With HSEsol, we obtain for GaRh2BaAs (space group #107) a density of states within about 0.4 eV of the Fermi level of 0.228 states/eV per atom.

Calculations on PtScMg (space group #157) with r2SCAN yield a density of states within about 0.4 eV of the Fermi level of 0.710 states/eV per atom.

With r2SCAN, we obtain for Hg_{Zn} in ZnCaF5 (space group #15) (substitution level 1/4) (remark: doubtful) a substitution energy of 2.5 eV.

Calculations on the (100) surface plane of sodium iodate (space group #62) (6.4 Å thick film) with LDA yield an electron affinity of 3.3 eV.

With HSE06, we obtain for Cd_{Ga} (site 2 of 2) in Ga4InTe7 (space group #31) (substitution level 1/8) (remark: doubtful: the run may have ended in a false, metastable or unconverged electronic or spin state) a substitution energy of -0.1 eV.

With r2SCAN, we obtain for Co3Mn4 (space group #148) a density of states within about 0.4 eV of the Fermi level of 0.795 states/eV per atom, a spin polarisation near the Fermi level of 56.95 % and a largest spin moment on one atom of 3.634 μB.

With HISS+SOC, we obtain for the (110) surface plane of ZnAuLaCa (space group #216) (10.3 Å thick film) a work function of 3.0 eV.

With r2SCAN, we obtain for Ge substituting for Sb in Ti5CuSb3 (space group P63/mcm) (1 in 12) a lattice constant a of 8.114 Å, a lattice constant c of 5.461 Å, a mean distance from the doped site to its 9 nearest neighbours of 2.770 Å and a change in volume per atom of -0.996 %.

With optB88-vdW, we obtain for P_{O} in ReOCl4 (space group #79) (substitution level 1/5) a net spin moment of the cell of 4.007 μB and a largest spin moment on one atom of 0.702 μB.

With PBEsol, we obtain for the (11-20) surface plane of WCrCN (space group #156) (7.0 Å thick film) a density of states within about 0.2 eV of the Fermi level of 0.476 states/eV per atom.

Calculations on Al substituting for Zn (site 2 of 3) in Ba2Zn4In3Sn (space group P-4m2) (1 in 16) with HSE06 yield a density of states within about 0.4 eV of the Fermi level of 0.352 states/eV per atom.

Calculations on Se_{Te} in GaAgSTe (space group #24) (substitution level 1/8) with DD-r²SCANH yield a calculated widest gap near the Fermi level of 1.746 eV and a calculated gap between filled and empty levels of 1.746 eV.

With PET-OMat-S (machine-learned potential), we obtain for scheelite-type SrMoO4 (space group I41/a) an elastic constant C44 of 30.04 GPa, a Poisson's ratio (Hill average) of 0.294, a longitudinal speed of sound in a polycrystal of 4.770 km/s, a transverse speed of sound in a polycrystal of 2.575 km/s and an elastic Debye temperature of 345.8 K. In the lab, it shows a C44 of 35 GPa (tetragonal), a Poisson's ratio of 0.3, a longitudinal speed of sound of 5.106 km/s (298 K, Hill average from single-crystal elastic constants, ultrasonic pulse), a transverse speed of sound of 2.83 km/s (298 K, Hill average from single-crystal elastic constants, ultrasonic pulse) and a Debye temperature of 373 K (calorimetric, relaxation calorimetry).

Calculations on the (100) surface plane of Al3Co4Ta (space group #139) (6.1 Å thick film) with r²SCAN+rVV10 yield a work function of 4.7 eV.

Calculations on neutral P_{Sb} (site 1 of 2) in Ga2In3P2Sb3 (space group #5) (simulation box of 30 atoms) with evGW0@r²SCAN yield a calculated widest gap near the Fermi level of 0.632 eV and a calculated gap between filled and empty levels of 0.632 eV.

With MACE-MPA-0 (machine-learned potential), we obtain for Ni substituting for Ge (site 1 of 2) in Pd2Ge (space group P31m) (1 in 9) a substitution energy of 2.1 eV.

With HSE06, we obtain for the (11-20) surface of RbLiRhF6 (space group P312) (7.9 Å film) a net moment of 0.1 μB per atom.

Calculations on Ti substituting for W (site 2 of 4) in W4Ni3 (space group P1) (1 in 16) with r2SCAN yield a density of states within about 0.4 eV of the Fermi level of 0.887 states/eV per atom.

With r2SCAN, we obtain for VTaNb3N5 (space group #8) an energy of formation of -1.3 eV per atom.

Calculations on neutral Tl_{Rb} in TlRbS (space group #160) (36-atom supercell, referenced to the pure elements) with r²SCAN+D3(BJ) yield a defect formation energy of 1.3 eV.

With PBEsol, we obtain for a (110)-oriented film of Al2NiRh (~12 Å thick, outermost Al replaced by Co) a mean distance to the nearest neighbour of 2.467 Å, a height between the outermost atoms of 10.18 Å and a distance from a replaced site to the nearest atom of the rest of the film of 2.480 Å.

With r2SCAN, we obtain for Ge substituting for Ga (next to 3 As and 1 P) in Ga2AlPAs2 (space group C2) (1 in 12) a lattice constant a of 5.626 Å, a lattice constant b of 16.75 Å, a lattice constant c of 5.616 Å, a mean distance from the doped site to its 4 nearest neighbours of 2.462 Å and a change in volume per atom of 0.559 %.

Calculations on In_{Sn} in SnZnY (space group #194) (substitution level 1/12) with r2SCAN yield a density of states within about 0.4 eV of the Fermi level of 0.157 states/eV per atom.

Calculations on Al8Au4PtAg3 (space group #1) with AM05 (remark: doubtful) yield a density of states within about 0.4 eV of the Fermi level of 0.224 states/eV per atom.